| formula | space group | system | theory | result | experiment |
|---|---|---|---|---|---|
| cubic BeTe | F-43m | [110], [001] shear strain component = +2.25% | DFT (r2SCAN) | calculated smallest direct gap 3.804 eV | unstrained BeTe (F-43m): smallest direct gap = 4.1 eV (298 K) |
| MgCdZn4Te6 | P3m1 | - | hybrid DFT (HSE06) | calculated smallest direct gap 1.925 eV | - |
| rhombohedral ordered PbSe0.5Te0.5 | R-3m | - | hybrid DFT (HSE06) | calculated smallest direct gap 0.891 eV | PbSe0.5Te0.5 (alloy, Fm-3m): band gap = 0.3 eV (300 K, optical gap) |
| tetragonal SnCdZn6Se8 | P-42m | - | HSE12s | calculated smallest direct gap 1.796 eV | - |
| MgHgO2 | R-3m | +1% uniaxial strain along [1-100] | DFT-LDA | calculated smallest direct gap 2.287 eV | - |
| monoclinic Sr2Sc3InO8 | Cm | ε_biax = +1.5% in the (100) plane | hybrid DFT (HSE06) | calculated smallest direct gap 4.795 eV; energy relative to the unstrained cell 4.855 meV/atom; mean in-plane stress, positive in tension 3.990 GPa | - |
| MnRe3Ga4Si4 | I4mm | -1.5% uniaxial strain along [110] | mBJ | calculated smallest direct gap 0.535 eV | - |
| tetragonal ordered Sn0.5Ge0.5O2 | I41md | - | hybrid DFT (HSE06) | calculated smallest direct gap 3.084 eV | - |
| trigonal Sn2ZrS3Se3 | P3m1 | pressure: 1 GPa | DSH | calculated smallest direct gap 2.066 eV | - |
| trigonal KSrRhF6 | P312 | - | hybrid DFT (HSE06) | calculated smallest direct gap 4.544 eV | - |
| cubic ScPdAs | F-43m | - | r²SCANh | calculated smallest direct gap 1.224 eV | - |
| Ga3P2Sb | I-4m2 | +2.4% biaxial strain in the (001) plane, other dimensions held | hybrid DFT (HSE06) | calculated smallest direct gap 1.065 eV | Ga3P2Sb (alloy, F-43m): band gap = 1.65 eV (film) |
| MgCd2S3 | P-3m1 | +4.5% biaxial strain in the (0001) plane | RS-DDH | calculated smallest direct gap 2.441 eV | - |
| tetragonal ordered Cd0.2Hg0.8Se | I-4 | - | B1WC | calculated smallest direct gap 0.371 eV | - |
| ZnS | P3m1 | +2% biaxial strain in the (10-10) plane, other dimensions held | DFT (r2SCAN) | calculated smallest direct gap 2.467 eV | unstrained ZnS (sphalerite, F-43m): band gap = 3.6 eV |
| tetragonal NaAg4Cl5 | I4/mmm | +0.75% [001] uniaxial strain | rev-vdW-DF2 | calculated smallest direct gap 2.329 eV | - |
| cubic RbTaF6 | Fm-3m | +1% [111] uniaxial strain | DFT (PBEsol) | calculated smallest direct gap 6.657 eV | - |
| rhombohedral ordered Mg0.5Hg0.5S | R3m | - | hybrid DFT (HSE06) | calculated smallest direct gap 1.652 eV | - |
| tetragonal Ba2InO3F | P4/nmm | ε_biax = +2% in the (001) plane | r²SCAN+rVV10 | calculated smallest direct gap 3.255 eV | - |
| Na2HgSiS3Se | Cm | on the lattice of Ag2HgSiS3Se | B1WC | calculated smallest direct gap 2.609 eV | - |
| AuGeAs | R3m | on the lattice of AuSiAs | r²SCAN0 | calculated smallest direct gap 2.859 eV | - |
| Mg4SSe2Te | P-4m2 | -1.6% uniaxial strain along [110] | hybrid DFT (HSE06) | calculated smallest direct gap 2.981 eV | - |
| monoclinic CaAgI2Br | C2 | - | DFT (PBEsol) | calculated smallest direct gap 2.673 eV | - |
| YCuOTe | P4/nmm | on the lattice of LaCuOTe | hybrid DFT (HSE06) | calculated smallest direct gap 2.139 eV | - |